How well do first-principles methods describe TlTi5Se8 (C2/m)?

Volume. Calculations give 21.58 Å³/atom with GGA-PBE, 21.69 Å³/atom with PET-MAD-S 1.6 (machine-learned potential), 21.76 Å³/atom with r²SCAN and 19.81 Å³/atom with DFT-LDA. In the lab it is 21.22 Å³/atom (diffraction).